Simulation summary

With r2SCAN, we obtain for SrCaW2O8 (I-4m2) a quadrupole coupling size (Ca) of 1.97 MHz and a highest NQR line (Ca) of 0.422 MHz.
Calculations on Ca$_{2}$Bi$_{2}$O$_{5}$ (P2$_{1}$/c) with r2SCAN yield a quadrupole coupling size (Bi) of 616 MHz and a highest NQR line (Bi) of 100 MHz.
Calculations on BeNiGe2O6 (C2/c) with r2SCAN+U yield a quadrupole coupling size (Ni) of 17.8 MHz, a highest NQR line (Ni) of 8.94 MHz, a field gradient Vzz (Ge) of -6.05 ×10²¹ V/m², a field gradient's asymmetry (Ge) of 0.46, a quadrupole coupling size (Ge) of 28.7 MHz and a highest NQR line (Ge) of 4.70 MHz.
With r2SCAN, we obtain for Co$_{2}$NiPd$_{6}$ (Fmmm) a quadrupole coupling size (Ni) of 7.15 MHz and a highest NQR line (Ni) of 3.60 MHz.
With r2SCAN, we obtain for Mg2Zn2In3 (Cmmm) a quadrupole coupling size (Zn) of 15.7 MHz and a highest NQR line (Zn) of 4.46 MHz.
Calculations on V$_{4}$GaAl (P4/mmm) with r2SCAN yield a quadrupole coupling size (Al) of 6.61 MHz and a highest NQR line (Al) of 1.98 MHz.
With r2SCAN, we obtain for HfVGaN (P-3m1) a quadrupole coupling size (V) of 1.26 MHz, a highest NQR line (V) of 0.270 MHz, a field gradient Vzz (Ga) of -14.7 ×10²¹ V/m², a field gradient's asymmetry (Ga) of 0.00, a quadrupole coupling size (Ga) of 60.9 MHz and a highest NQR line (Ga) of 30.5 MHz.
With r2SCAN+rVV10, we obtain for Cs2Li2PuTe4 (C2/m) a quadrupole coupling size (Li) of 0.027 MHz and a highest NQR line (Li) of 0.015 MHz.
With r2SCAN, we obtain for LaHfCo$_{6}$B$_{4}$ (Pmmm) a quadrupole coupling size (Hf) of 326 MHz and a highest NQR line (Hf) of 69.3 MHz.
With r2SCAN, we obtain for CaMg$_{2}$Pd (Cmcm) a quadrupole coupling size (Mg) of 4.11 MHz, a highest NQR line (Mg) of 1.09 MHz, a field gradient Vzz (Pd) of -3.00 ×10²¹ V/m², a field gradient's asymmetry (Pd) of 0.76, a quadrupole coupling size (Pd) of 47.9 MHz and a highest NQR line (Pd) of 13.2 MHz.
With r2SCAN+rVV10, we obtain for BaCuSn$_{2}$Se$_{4}$ (Cmcm) a quadrupole coupling size (Cu) of 12.6 MHz, a highest NQR line (Cu) of 6.34 MHz, a field gradient Vzz (Sn) of -2.75 ×10²¹ V/m² and a field gradient's asymmetry (Sn) of 0.48.
Calculations on Mg$_{2}$GaVN$_{4}$ (Pmn2$_{1}$) with r2SCAN yield a quadrupole coupling size (Ga) of 7.98 MHz, a highest NQR line (Ga) of 4.22 MHz, a field gradient Vzz (V) of 3.03 ×10²¹ V/m², a field gradient's asymmetry (V) of 0.63, a quadrupole coupling size (V) of 3.82 MHz and a highest NQR line (V) of 0.783 MHz.
With r2SCAN, we obtain for ZrTi$_{2}$AgC (P4/mmm) a quadrupole coupling size (Ti) of 75.3 MHz, a highest NQR line (Ti) of 16.1 MHz, a field gradient Vzz (Ag) of 0.63 ×10²¹ V/m², a field gradient's asymmetry (Ag) of 0.00, a field gradient Vzz (C) of 0.17 ×10²¹ V/m² and a field gradient's asymmetry (C) of 0.00.
With r2SCAN, we obtain for LaPd$_{5}$In$_{2}$ (Immm) a quadrupole coupling size (In) of 390 MHz and a highest NQR line (In) of 65.0 MHz.
Calculations on La2ScCrSe6 (P2_1/c, #14) with r2SCAN yield a quadrupole coupling size (Sc) of 7.43 MHz, a highest NQR line (Sc) of 1.55 MHz, a field gradient Vzz (Cr) of 2.02 ×10²¹ V/m², a field gradient's asymmetry (Cr) of 0.11, a quadrupole coupling size (Cr) of 7.33 MHz and a highest NQR line (Cr) of 3.67 MHz.
Calculations on KCm$_{2}$NbO$_{6}$ (C2/m) with r2SCAN yield a quadrupole coupling size (Nb) of 68.4 MHz and a highest NQR line (Nb) of 11.4 MHz.
Calculations on Cs$_{2}$RbAu$_{3}$Bi$_{2}$ (R$\bar{3}$m) with r2SCAN+rVV10 yield a quadrupole coupling size (Rb) of 6.53 MHz, a highest NQR line (Rb) of 3.26 MHz, a field gradient Vzz (Bi) of 7.38 ×10²¹ V/m², a field gradient's asymmetry (Bi) of 0.00, a quadrupole coupling size (Bi) of 75.4 MHz and a highest NQR line (Bi) of 12.6 MHz.
With r2SCAN, we obtain for SrBAsO5 (P3121) a quadrupole coupling size (B) of 0.791 MHz, a highest NQR line (B) of 0.456 MHz, a field gradient Vzz (As) of 12.2 ×10²¹ V/m², a field gradient's asymmetry (As) of 0.95, a quadrupole coupling size (As) of 91.4 MHz and a highest NQR line (As) of 52.1 MHz.
Calculations on RbPbInBr6 (P-31c) with r2SCAN+rVV10 yield a quadrupole coupling size (Br) of 160 MHz and a highest NQR line (Br) of 88.0 MHz.
With r2SCAN+rVV10, we obtain for BaSrMgAsP (Cmc2$_{1}$) a quadrupole coupling size (Sr) of 36.7 MHz, a highest NQR line (Sr) of 6.09 MHz, a field gradient Vzz (Mg) of -0.67 ×10²¹ V/m², a field gradient's asymmetry (Mg) of 0.97, a quadrupole coupling size (Mg) of 3.23 MHz and a highest NQR line (Mg) of 0.859 MHz.
Calculations on Na$_{2}$TcF$_{6}$ (P$\bar{3}$m1) with r2SCAN yield a quadrupole coupling size (Tc) of 7.39 MHz, a highest NQR line (Tc) of 1.23 MHz, a field gradient Vzz (F) of 10.4 ×10²¹ V/m² and a field gradient's asymmetry (F) of 0.17.
Calculations on LaIrCuGa$_{2}$ (P4/nmm) with r2SCAN yield a quadrupole coupling size (Cu) of 4.21 MHz and a highest NQR line (Cu) of 2.11 MHz.
Calculations on C$_{21}$H$_{14}$BrFO$_{2}$S (P$\bar{1}$) with r2SCAN+rVV10 yield a quadrupole coupling size (Br) of 541 MHz, a highest NQR line (Br) of 270 MHz, a field gradient Vzz (F) of 27.3 ×10²¹ V/m² and a field gradient's asymmetry (F) of 0.20.
With r2SCAN, we obtain for Sc$_{2}$PdZn (P4/mmm) a quadrupole coupling size (Pd) of 51.5 MHz, a highest NQR line (Pd) of 15.5 MHz, a field gradient Vzz (Zn) of 1.03 ×10²¹ V/m², a field gradient's asymmetry (Zn) of 0.00, a quadrupole coupling size (Zn) of 3.03 MHz and a highest NQR line (Zn) of 0.909 MHz.
Calculations on Cs$_{6}$ZnCoO$_{5}$ (Cm) with r2SCAN+U+rVV10 yield a quadrupole coupling size (Co) of 50.4 MHz and a highest NQR line (Co) of 10.1 MHz.
Calculations on Y6GeTe3S2 (C2/m) with r2SCAN+rVV10 yield a quadrupole coupling size (S) of 0.135 MHz and a highest NQR line (S) of 0.068 MHz.
With r2SCAN+U, we obtain for ilmenite-type CoMnO$_{3}$ a quadrupole coupling size (Mn) of 7.30 MHz, a highest NQR line (Mn) of 2.19 MHz, a field gradient Vzz (O) of -6.58 ×10²¹ V/m², a field gradient's asymmetry (O) of 0.12, a quadrupole coupling size (O) of 4.07 MHz and a highest NQR line (O) of 1.22 MHz.
With r2SCAN, we obtain for SrAu$_{6}$Ga$_{2}$ (C2/m) a quadrupole coupling size (Ga) of 10.7 MHz and a highest NQR line (Ga) of 5.35 MHz.
With r2SCAN, we obtain for Ca$_{2}$CuAu$_{2}$ (Immm) a quadrupole coupling size (Cu) of 28.4 MHz and a highest NQR line (Cu) of 14.2 MHz.
With r2SCAN, we obtain for scheelite-type BaMoO4 (I41/a) a quadrupole coupling size (Mo) of 1.97 MHz, a highest NQR line (Mo) of 0.591 MHz, a field gradient Vzz (O) of 2.12 ×10²¹ V/m², a field gradient's asymmetry (O) of 0.33, a quadrupole coupling size (O) of 1.31 MHz and a highest NQR line (O) of 0.386 MHz. Measurements on it find a quadrupole coupling of 1.68 MHz (for Mo, for ⁹⁵Mo).
Calculations on Sc$_{2}$MgNbC (P4/mmm) with r2SCAN yield a quadrupole coupling size (Mg) of 0.433 MHz, a highest NQR line (Mg) of 0.130 MHz, a field gradient Vzz (Nb) of -28.7 ×10²¹ V/m², a field gradient's asymmetry (Nb) of 0.00, a quadrupole coupling size (Nb) of 222 MHz and a highest NQR line (Nb) of 37.0 MHz.
With r2SCAN, we obtain for Sr$_{2}$MnMoN$_{4}$ (Pmmn) a quadrupole coupling size (Mn) of 26.9 MHz, a highest NQR line (Mn) of 7.78 MHz, a field gradient Vzz (Mo) of -10.1 ×10²¹ V/m², a field gradient's asymmetry (Mo) of 0.03, a quadrupole coupling size (Mo) of 5.39 MHz and a highest NQR line (Mo) of 1.62 MHz.